DFT-LDA predicts that AuGa2 (Fm-3m) has a formation energy per atom of -0.26 eV/atom.

optB88-vdW gives Pb₂Pd (I4/mcm) a formation energy per atom of -0.19 eV/atom.

HSE06 hybrid DFT gives gaspéite (nickel(II) carbonate) a calculated band gap of 5.36 eV.

As measured, GeTe (R3m) has an optical gap of 0.8 eV (crystalline, approximate absorption edge, probably Burstein-shifted above the true gap). PBE0 predicts that β-germanium monotelluride has a calculated band gap of 0.90 eV.

Measurements on Au3Ba4Ge20 (Pm-3n) find a volume of 23.32 Å³/atom (diffraction). revTPSS predicts that Au₃Ba₄Ge₂₀ (Pm3̄n) has an average volume per atom of 23.3 Å³/atom.

When PbLi2GeS4 (I-42m) is measured, the band gap is 2.41 eV (tetragonal). QSGW with the vertex gives PbLi₂GeS₄ (I4̄2m) (at the r²SCAN equilibrium geometry) a calculated band gap of 3.80 eV.

revPBE gives manganese phosphorus trisulfide (C2/m) (remark: it relaxed far from the starting structure) a formation energy per atom of -0.40 eV/atom.

Measurements on La3Si2 (P4/mbm) find a = 7.87, c = 4.5 Å. BLYP predicts that La₃Si₂ (P4/mbm) has an a-axis length of 8.069 angstrom and a c-axis lattice parameter of 4.552 angstrom.

PBE0 predicts that Zn₂CaP₂ (P3̄m1) has a calculated band gap of 2.19 eV.

Experiment gives Eu3Sb4S9 (Pnma) a volume of 24.77 Å³/atom (diffraction). DFT (PBE) predicts that Eu3Sb4S9 (Pnma) has an average volume per atom of 24.9 Å³/atom.

SCAN predicts that 1T-hafnium ditelluride (P3̄m1) has an average volume per atom of 31.6 Å³/atom.

PBE+D3 predicts that cobalt monoboride (Pnma) has a formation energy per atom of -0.45 eV/atom.

Experimentally, TlPbI3 (Cmcm) has a band gap of 2.3 eV. G₀W₀@r2SCAN, plus r2SCAN's shift by spin-orbit coupling predicts that TlPbI3 (Cmcm) (on the r2SCAN+rVV10 structure) has a calculated lowest direct bandgap of 2.56 eV.

In the lab, KSb (P21/c) shows a volume of 37.39 Å³/atom (diffraction). BLYP predicts that KSb (P21/c) has an average volume per atom of 42.3 Å³/atom.

When Pd3Li2B (P4332) is measured, the Debye temperature is 228 K (calorimetric, specific heat). vdW-DF-cx gives Pd₃Li₂B (P4₃32) a P-wave velocity of 4.82 km s⁻¹, a transverse speed of sound of 2.13 km s⁻¹ and a Debye temperature θD of 301 K.

DFT (PBEsol) gives scheelite-type PbWO4 (I41/a) a C33 of 95.4 GPa, a C44 of 23.6 GPa and a C66 of 40.6 GPa.

In the lab, CsPbCl3 (Pm-3m) shows a = 5.605 Å (cubic). r2SCAN meta-GGA gives cubic CsPbCl3 (Pm-3m) an a-axis length of 5.673 angstrom.

HSE06 hybrid DFT predicts that NbInCa₂O₆ (P2₁/c) has an a-axis length of 5.511 angstrom, a unit-cell parameter b of 5.709 angstrom, a c-axis lattice parameter of 9.651 angstrom and a crystallographic angle β of 124.94 °.

Experiment gives PbPd3 (Pm-3m) a volume of 16.16 Å³/atom (diffraction). DFT-LDA gives L12 PbPd₃ an average volume per atom of 16.0 Å³/atom.

In experiments on Co3CeB2 (P6/mmm), a = 5.057 Å (298 K). revTPSS gives Co₃CeB₂ (P6/mmm) an a-axis length of 4.980 angstrom and a c-axis lattice parameter of 2.987 angstrom.

When CdEuGeSe4 (Ama2) is measured, the band gap is 2.25 eV. HSEsol gives CdEuGeSe₄ (Ama2) a calculated lowest direct bandgap of 1.64 eV.

r2SCAN0 gives cubic perovskite strontium germanate an ε∞ of 3.73.

PBE0 gives Cs₂In₂Te₆O₁₆ (P1̄) a calculated lowest direct bandgap of 5.24 eV.

As measured, CaMgSi (Pnma) has a = 7.475, b = 4.427, c = 8.315 Å (296 K, diffraction, on the paper's own axes). revPBE+D3 predicts that calcium magnesium silicide (Pnma) has an a-axis length of 7.312 angstrom, a unit-cell parameter b of 4.359 angstrom and a c-axis lattice parameter of 8.119 angstrom.

PBE0 gives ZrBa₂S₄ (I4/mmm) an average volume per atom of 27.8 Å³/atom.

In the lab, KIO3 (P1) shows a volume of 17.78 Å³/atom (diffraction). DFT-LDA gives rhombohedral potassium iodate an average volume per atom of 15.9 Å³/atom.

r2SCANh gives chalcocyanite (copper sulphate) (remark: in its own antiferromagnetic order) a magnetic moment of 0.00 μ_B/atom.

HSE06 hybrid DFT gives Na₂Be₄B₄O₁₁ (P1) a formation energy per atom of -2.61 eV/atom.

r2SCAN+D3 gives Sc5Pb3 (P63/mcm) a magnetic moment of 0.05 μ_B/atom.

AM05 predicts that CsCl-type InPd has a P-wave velocity of 4.16 km s⁻¹, a transverse speed of sound of 1.83 km s⁻¹ and a Debye temperature θD of 233 K.

r2SCAN+D4 predicts that scacchite (manganese dichloride) (R3̄m) has a spin moment at the Mn site of 4.44 Bohr magnetons.

RPBE predicts that spinel ZnGa2O4 (Fd-3m) (remark: the highest of several) has an ωLO(q → 0) of 607 1/cm.